When monoclinic La-Co-Ga compound LaCoGa (space group C2/m) is calculated with r²SCAN, the formation energy per atom is -0.40 eV/atom.

When rhombohedral Fe-Sn compound Fe3Sn (space group R-3m) is calculated with r²SCAN, the formation energy per atom is 0.07 eV/atom.

We ran r²SCAN on orthorhombic manganese carbide (Mn2C) (space group Pbcn) and found that its formation energy per atom is -0.05 eV/atom.

We ran HSE06 on chalcopyrite CdSiSb2 and found that its formation energy per atom is 0.00 eV/atom.

We ran r²SCAN on tetragonal yttrium cobalt carbide (YCoC2) (space group P4_1) and found that its formation energy per atom is -0.39 eV/atom.

When hexagonal Al3Zr4NaC5Sb2 (space group P-6m2) is calculated with r²SCAN, the formation energy per atom is -0.65 eV/atom.

We ran r²SCAN on cubic Mg-Ni-Sn compound Mg9Ni7Sn8 (space group F-43m) and found that its formation energy per atom is -0.20 eV/atom.

We ran r2SCAN+rVV10 on monoclinic strontium tin arsenide (Sr7Sn10As12) (space group C2/m) and found that its formation energy per atom is -0.75 eV/atom.

We ran r2SCAN+rVV10 on monoclinic gadolinium oxide (GdO2) (space group C2/m) and found that its formation energy per atom is -3.19 eV/atom.

When trigonal Lu2O2CN2 (space group P-3m1) is calculated with r²SCAN, the formation energy per atom is -2.36 eV/atom.

When CaFe4(AsO4)2(SO4)4 (space group P-1) is calculated with r2SCAN+rVV10, the formation energy per atom is -1.66 eV/atom.

When NaPb2BiSe2S2 (space group R-3m) is calculated with r2SCAN+rVV10, the formation energy per atom is -0.76 eV/atom.

We ran r²SCAN on orthorhombic gallium(III) sulfide (space group C222) and found that its formation energy per atom is -0.79 eV/atom. In the lab, Ga2S3 (Cc) shows a formation enthalpy of -516 kJ/mol (298 K, thermochemical tables).

When ZnSiO2(OH)2 (space group P2/c) is calculated with r2SCAN+D4, the formation energy per atom is -1.90 eV/atom.

We ran r2SCAN+rVV10 on Ta7Se2S (space group C2/m) and found that its formation energy per atom is -0.50 eV/atom.

We ran r2SCAN+rVV10 on Sc2S3 (space group P21/m) and found that its formation energy per atom is -2.14 eV/atom. When Sc2S3 (Fddd) is measured, the formation enthalpy is -1171.5 kJ/mol (298 K).

We ran r²SCAN on HoAl2 (space group Fd-3m) and found that its formation energy per atom is -0.58 eV/atom.

We ran HSE06+D3 on monoclinic InSb3Te6 (space group P2_1/m) and found that its formation energy per atom is -0.10 eV/atom.

We ran r²SCAN on orthorhombic Ba-Pd-Sn compound BaPd2Sn (space group Pmmn) and found that its formation energy per atom is -0.76 eV/atom.

We ran r2SCAN+rVV10 on monoclinic gallium arsenate (space group P2_1/c) and found that its formation energy per atom is -1.68 eV/atom. Experimentally, GaAsO4 (P3121) has a formation enthalpy of -240.6 kcal/mol (298 K).

We ran r²SCAN on monoclinic BeSi4O9 (space group C2) and found that its formation energy per atom is -2.99 eV/atom.

We ran r2SCAN+rVV10 on orthorhombic HfScLiRbO3N (space group Pmma) and found that its formation energy per atom is -2.66 eV/atom.

We ran r²SCAN on Tl4MoO5 (space group P213) and found that its formation energy per atom is -1.34 eV/atom.

We ran r²SCAN on hexagonal AgAc2PO2 (space group P6_3/mmc) and found that its formation energy per atom is -2.45 eV/atom.